GW (G₀W₀@HSE06) run on Ge₄Zn₂O₄Br₃Cl (P1, triclinic), at 8 GPa finished: computed smallest direct gap = 3.349 eV
HSEsol run on C18H8B2N4O4 (P-1) finished: computed smallest direct gap = 1.437 eV
LDA+SOC run on Ne (Im3̄m, cubic), at 2 GPa finished: computed smallest direct gap = 11.80 eV [measured: Ne (Fm-3m) at ambient pressure: band gap = 21.69 eV (experimental value quoted from Haensel et al.)]
sX-LDA run on HfScNO₂ (I2₁2₁2₁, orthorhombic) finished: computed smallest direct gap = 3.648 eV, hole mass (harmonic mean over directions) = 0.873 m_e